{"compound": "O-site N in amorphous In-Ga mixed oxide ([In]:[Ga] = 1:2)", "system": "oxygen site, original nearest neighbors: Ga 1.84 Å, In 2.11 Å, In 2.19 Å", "method": "r2SCAN", "remark": "a learned potential made the glass; not checked against measurements, and a related check on crystals missed; the RPA puts such levels lower in energy; one site in one model; includes a lasting rearrangement of the glass", "(+/-) thermodynamic transition level below the conduction band edge [eV]": 0.77}
{"compound": "a free-standing (100) film of 6 cation layers cut from polar orthorhombic (Pca21) HfO2", "system": "polar axis c, at -1.5% biaxial strain, bare", "method": "r²SCAN+rVV10", "remark": "not checked against measurements", "average cation Bader charge in cation layer 1 from the surface (averaged over both surfaces) [e]": 2.58, "average cation Bader charge in cation layer 2 from the surface (averaged over both surfaces) [e]": 2.65, "average cation Bader charge in cation layer 3 from the surface (averaged over both surfaces) [e]": 2.65}
{"compound": "gas-phase dissociation InMe2(NCO) → InMe2 + NCO", "method": "CCSD(T)//ωB97X-D3(BJ)", "remark": "not checked against measurements", "dissociation energy at 0 K [eV]": 4.25}
{"compound": "a shorted capacitor of tetragonal (P42/nmc) ZrO2 (100) between Si-ended CoSi2(001) electrodes", "system": "8 cation planes thick, clamped to the polar phase's lattice, pseudocubic indices, fourfold axis in the plane along the polar phase's long axis, fluorite-type CoSi2 strained to fit the film, abrupt single-domain model", "method": "r²SCAN+rVV10", "remark": "not checked against measurements", "lower principal value of the electrode's lattice-mismatch strain when fitted to the film (positive if stretched) [%]": -4.7, "algebraically larger principal strain of the electrode made commensurate with the film (compression negative) [%]": -0.7}
{"compound": "Ir(CH2CHCH2)(CO)* → Ir(CH2CHCH2)* + CO* on Al/Ir-terminated IrAl(110)", "method": "optB88-vdW//rev-vdW-DF2", "remark": "the same calculation in rev-vdW-DF2 missed its lab check", "intrinsic activation energy of the surface step, from the adsorbed reactant [eV]": 0.57}
{"compound": "short-circuited capacitor of tetragonal P4mm BaTiO3(001) with Rh-terminated RhAl(001) electrodes", "system": "16 cation planes thick, ending in TiO2 below and BaO above, CsCl-type RhAl strained to fit the film, abrupt single-domain model, polarized toward the top interface", "method": "r²SCAN+rVV10", "remark": "not checked against measurements; the electrode is strained by up to 5.7%", "out-of-plane electric field in the film (negative when opposite to the polarization) [MV/cm]": 0.5}
{"compound": "perovskite (SrTiO3)_4 containing 1 substitutional Hf at Ti positions", "system": "(111) film at -2% biaxial strain, space group P1, pseudocubic axes a ≤ b ≤ c, single domain at 0 K and fixed strain", "method": "r²SCAN+rVV10 with PBEsol's Born charges and ε∞", "remark": "this method missed its lab check; for one orientation of the dopants; seems to include a switch that may be irreversible; the cell is polar, so this may be a frozen ferroelectric's response; omits the quantum motion that keeps real SrTiO3 non-polar", "through-thickness large-signal dielectric constant κ for a ±1 MV/cm field swing": 191, "polarisation response to a 1 MV/cm field normal to the film, in the less polarisable sense [μC/cm²]": 9.49, "dielectric energy storage density under 1 MV/cm perpendicular to the film for the stiffer field sign [J/cm³]": 3.75}
{"compound": "SiCl2F* → SiCl2* + F* on the Si-terminated C54-TiSi2(111) surface", "method": "RPBE//rev-vdW-DF2", "intrinsic activation energy of the surface step, from the adsorbed reactant [eV]": 0.37}
{"compound": "wurtzite AlN", "space_group": "#186", "system": "antisite N on the Al sublattice (N_Al), charge -2, spin 1, about Cs symmetry, nucleus: Al with 4 N at 1.81 to 1.96 Å, 2.41 Å from the atom with the most spin", "method": "DD-PBE0 on HSE06 geometries", "remark": "the isotropic part lacks core polarization", "²⁷Al Fermi contact coupling A_iso [MHz]": -4.06, "axial part b of the aluminum-27 hyperfine interaction (A∥ = A_iso + 2b) [MHz]": 1.66}
{"compound": "r-TiO2 (rutile phase)", "system": "(101) film strained 50% of the way to the lattice of IrO2, space group P21/c, the ideal rutile cell's axes, single domain at 0 K and fixed strain", "method": "LDA", "remark": "the same calculation in r2SCAN+rVV10 missed its lab check; functionals disagree over twofold along one direction; undoped rutile TiO2 comes out much too soft", "average static permittivity ⟨εs⟩": 217, "through-thickness static relative permittivity": 276, "static relative permittivity along the a axis": 202, "static permittivity εb": 159, "static relative permittivity along the c axis": 291}
{"compound": "gas-phase reaction Hf(OH) → Hf + OH", "method": "a collision-limit estimate on ωB97M(2)//PBE0-D3(BJ)", "remark": "not checked against measurements; spin-orbit coupling is treated only roughly", "log10(k∞,max/s⁻¹) at 200 °C": -43.7, "log10(k∞,max/s⁻¹) at 300 °C": -33.4, "log10(k∞,max/s⁻¹) at 400 °C": -26.2}
{"compound": "amorphous In-Ga-Zn oxide (In:Ga:Zn = 2:1:2)", "system": "In atom (bonded to 5 O; 3.64 Å from the defect) at interstitial H (charge -1; as H on metal; nearest metals Zn at 1.6 Å, Ga at 1.8 Å, In at 3.0 Å, Zn at 3.5 Å and In at 3.5 Å)", "method": "LAK on r²SCAN geometries", "remark": "such values missed their lab check, which had only other elements; a learned potential made the glass; usually not the lowest form at this charge; includes a lasting rearrangement of the glass", "indium-115 quadrupolar coupling C_Q [MHz]": 281}
{"compound": "bare Mo(110) surface", "system": "ordered monolayer of the carboxylic acid C7H6O2 (R-COOH → RCOO* + ½ H2, R = phenyl), surface density 4.09 molecules per nm², 2 in each cell", "method": "optB88-vdW on rev-vdW-DF2 geometries", "remark": "not checked against measurements; noisy by about 0.05 eV", "bare-substrate work function [eV]": 4.85}
{"compound": "InGaZnO4", "space_group": "#10", "system": "complex formed by the F interstitial and F incorporated on the O sublattice (F_i–F_O), Ga and Zn ordered in rows, charge +1, spin 1/2, on the O site with 2 Ga and 2 Zn at a mean 1.99 Å, about C1 symmetry, nucleus: In with 6 O at 2.16 to 2.23 Å, 5.15 Å from the atom with the most spin", "method": "PBEsol on HSE06 geometries", "CQ(¹¹⁵In) [MHz]": 182, "net unpaired spin inside the atomic Voronoi polyhedron [electrons]": -0.001}
{"compound": "wurtzite Al0.67Sc0.33N with Mg on 2.08% of the cation sites and O on 2.08% of the anion sites", "system": "fully relaxed, single Al31Sc16MgN47O SQS, single domain", "method": "r²SCAN+rVV10", "remark": "not checked against measurements", "elastic stiffness C11 [GPa]": 309, "elastic stiffness C12 [GPa]": 151, "elastic stiffness C13 [GPa]": 135, "elastic stiffness C33 [GPa]": 198, "elastic stiffness C44 [GPa]": 103}
{"compound": "a shorted capacitor of wurtzite Al0.67Sc0.33N (0001) between Pt(111) electrodes", "system": "8 cation planes thick, ordered alloy with zigzag chains of the rarer cation, fcc Pt strained to fit the film, abrupt single-domain model, with 1/3 H added for each outermost cation at its top interface, polarized away from the top interface", "method": "r²SCAN+rVV10", "remark": "not checked against measurements", "out-of-plane polarisation at the film centre normalised to the bulk value [%]": 102}
{"compound": "AlCl3 on an a-SiO2 slab with a surface density of 4.1 F per nm²", "system": "molecular adsorption, coverage 0.69 nm⁻²", "method": "rev-vdW-DF2//r²SCAN+rVV10", "remark": "not checked against measurements; one small patch, and a learned potential made the glass; counts from the monomer, though the vapour can be largely dimers; the surface is metastable, as it has a lower form", "Ead (negative values indicate attraction to the surface) [eV]": -0.70}
{"compound": "amorphous indium gallium zinc oxide with an atomic ratio of In:Ga:Zn = 2:1:1", "system": "O atom (bonded to 3 In and 1 Ga; 3.50 Å from the defect) at an O vacancy (charge +2; the missing O was bonded to 2 In and 2 Zn; nearest metals Zn at 2.2 Å, Zn at 2.4 Å, In at 2.5 Å, In at 2.7 Å and Ga at 2.9 Å)", "method": "LAK on r²SCAN geometries", "remark": "such values missed their lab check; a learned potential made the glass; includes a lasting rearrangement of the glass", "nuclear quadrupole coupling constant C_Q of ¹⁷O [MHz]": 2.10}
{"compound": "O at the coincidence interface of Cu(111) with O-terminated α-quartz SiO2(0001)", "system": "optimal segregation site, A = 0.66 nm² per solute, coincidence lattice of 4:1 surface meshes, azimuthal rotation 0°, SiO2 strained by 2.8% and 2.8%", "method": "r2SCAN", "remark": "an idealized interface, with no sites tried inside the SiO2", "minimum O-Cu distance from the solute [Å]": 1.85, "QTAIM charge of the O solute [e]": -1.03, "O solute Voronoi volume [Å³]": 11.8}
{"compound": "TMA on the clean Ta(110) surface", "system": "molecular adsorption, coverage 0.81 nm⁻²", "method": "r²SCAN+rVV10", "remark": "this method missed its lab check; at best metastable, as a reacted form is lower in r2SCAN+rVV10", "E_ads (vs. ½ Al2Me6) [eV]": -1.58}
{"compound": "bare Cu(111)", "system": "reaction Ru(dmbd)(CO)3 → Ru(dmbd)(CO)2* + CO* (Ru(dmbd)(CO)3 = tricarbonyl(2,3-dimethylbutadiene)ruthenium) at a full inhibitor layer of butanethiol (bound by BuSH → C4H9S* + ½ H2; 6.1 per nm²), less one molecule per cell,, 1.48 nm² cell", "method": "r²SCAN+rVV10", "remark": "not checked against measurements; a higher saddle may lie on the way; the inhibitors move aside, over an unknown barrier; the top may be a constrained point on the way into the layer", "transition-state level, with the zero of energy at the separated reactants [eV]": 1.97}
{"compound": "rock-salt SnAs", "method": "RPBE", "remark": "not checked against measurements; the phonons aren't converged", "λe-ph": 0.614, "transport electron-phonon coupling constant λtr": 0.703, "logarithmic mean phonon energy, ω_log [meV]": 11.9, "lab value": "electron–phonon coupling constant = 0.62 (by McMillan's formula, from transport and heat capacity measurements)"}
{"compound": "reaction SiC* → C* + Si* on Si-terminated tetragonal WSi2(112)", "method": "harmonic transition-state theory on RPBE//rev-vdW-DF2", "remark": "the surface itself rearranges", "log10 of the forward rate coefficient in s⁻¹ at 200 °C": 1.4, "log10 of the forward rate coefficient in s⁻¹ at 300 °C": 3.4, "log10 of the forward rate coefficient in s⁻¹ at 400 °C": 4.8, "log10(k_rev/s⁻¹) at 300 °C, per site at unit coverages": 9.2}
{"compound": "Mg in place of one Si atom 2.6 Å below the Si-terminated MnP-type RhSi(011) surface", "system": "axes b < a < c", "method": "BEEF-vdW on rescaled rev-vdW-DF2 geometries", "remark": "the same calculation in rev-vdW-DF2 missed its lab check on pure metals", "E_f(Mg_Si) with respect to solid Mg and Si [eV]": 1.13, "seg. energy (ref. like site at depth 4.2 Å, negative favors this site) [eV]": -0.30}